## NaY2InSe4 (space group C2/m)
r2SCAN+rVV10 results
density: 4.89 g/cm³
energy above competing phases: 33 meV/atom
cohesive energy: 4.64 eV/atom

## KMnS2 (space group I-4m2)
DFT-r2SCAN results
net magnetic moment: 1.0 μB per atom

## CoRh2Se4 (space group Fd-3m), transition: Néel
r2SCAN fit to orders results
mean-field Néel temperature by the fit to orders: 459 K
Curie-Weiss temperature by the fit to orders: -576 K
magnon bandwidth by the fit to orders: 77 meV
magnon speed by the fit to orders: 41.5 km/s

## La2MnGe4 (space group Amm2)
DFT-r2SCAN results
net magnetic moment: 0.0 μB per atom

## FeAl2O4 (space group I41/amd)
DFT-r2SCAN results
volume: 10 Å³ per atom
experiment: FeAl2O4 (Fd-3m): volume 9.69 Å³/atom (diffraction)

## F5MnPd (space group P-1)
DFT-r2SCAN results
volume: 13 Å³ per atom

## Be2S3Zn (space group P-4m2)
DFT-HSE06 results
formation energy: -1.1 eV per atom

## cesium thioantimonate(V) (space group Pnma)
diffusion Monte Carlo on cohesion (with LDA's fixed nodes, against r2SCAN+rVV10) results
correction by diffusion Monte Carlo to the cohesive energy: -0.07 eV per atom

## Al2BiGdO6 (space group R3)
DFT-r2SCAN results
density: 8.09 g/cm³
energy above competing phases: 48 meV/atom
cohesive energy: 5.95 eV/atom

## Nb2Se (space group P4/nmm)
r2SCAN+rVV10 results
calculated band gap: 0.0 eV

## AgGaTe2 (space group I-42d)
DFT-PBE results
density: 5.68 g/cm³
energy above competing phases: -50 meV/atom
cohesive energy: 2.78 eV/atom
experiment: density 6.08 g/cm³ (chalcopyrite, 298 K), cohesive energy 2.81 eV per atom (heat of atomization)

## Bi3Yb4 (space group I-43d)
DFT-PBE results
density: 10.00 g/cm³
energy above competing phases: -87 meV/atom
cohesive energy: 2.88 eV/atom
states at Fermi level: 1.92 per eV per atom

## AuIn2Ni (space group P-3m1)
DFT-r2SCAN results
density: 10.24 g/cm³
energy above competing phases: 22 meV/atom
cohesive energy: 3.44 eV/atom
states at Fermi level: 0.40 per eV per atom

## Cs2I4Mn (space group I-42m)
r2SCAN+rVV10 results
formation energy: -1.4 eV per atom

## calcium carbonate (space group R3m)
DFT-HSE06 results
calculated band gap: 6.1 eV

## CsNpO4 (space group P4/mmm)
DFT-PBE results
calculated band gap: 0.9 eV

## dilithium tungstate-IV
r2SCAN+rVV10 results
formation energy: -2.4 eV per atom
experiment: Li2WO4 (R-3): formation enthalpy -1603 kJ/mol

## Ga3O2 (space group P-3m1)
DFT-r2SCAN results
net magnetic moment: 0.0 μB per atom

## NiPtAl2 (space group P4/mmm)
DFT-r2SCAN results
formation energy: -0.8 eV per atom

## CrKO5V3 (space group Pm)
r2SCAN+U results
volume: 11 Å³ per atom

## Cu3S3Sc (space group P-31m)
DFT-r2SCAN results
calculated band gap: 1.2 eV
experiment: Cu3S3Sc (trigonal, P-3): band gap 1.86 eV (thermal gap from conductivity)

## TlWSe2Br (space group Pca21)
r2SCAN+rVV10 results
formation energy: -0.7 eV per atom

## CrF4 (space group Fdd2)
r2SCAN+rVV10 results
remark: the magnetic order is undecided
net magnetic moment: 0.4 μB per atom

## CrOF (space group P-3)
r2SCAN+rVV10 results
largest atomic moment: 2.36 μB
magnetisation: 0.00 T
lead of parallel spins over the best other order: -46 meV per magnetic atom

## Ba3La2Al2O7(O2)2 (space group I4mm)
DFT-HSE06 results
calculated least direct gap: 2.91 eV

## IrKS2 (space group R-3m)
DFT-r2SCAN results
density: 6.12 g/cm³
energy above competing phases: -47 meV/atom

## GeMn4 (space group I4/m)
DFT-r2SCAN results
volume: 14 Å³ per atom

## CrTiO4 (space group I41md)
r2SCAN+U results
formation energy: -2.6 eV per atom

## Cs2Mo6O27Os2 (space group P-3)
r2SCAN+U results
formation energy: -1.7 eV per atom

## LiMnNaO3 (space group C2/m)
r2SCAN+U fit to orders results
magnon bandwidth by the fit to orders: 9 meV
Curie-Weiss temperature by the fit to orders: 30 K
spin-wave stiffness by the fit to orders: 5 meV Å²

## chromium antimonate (space group Cmmm)
r2SCAN+U+rVV10 results
formation energy: -2.0 eV per atom

## Li9Fe5O14 (space group P1)
r2SCAN+U results
remark: the magnetic order is undecided
largest atomic moment: 3.90 μB
magnetisation: 0.15 T
lead of parallel spins over the best other order: -27 meV per magnetic atom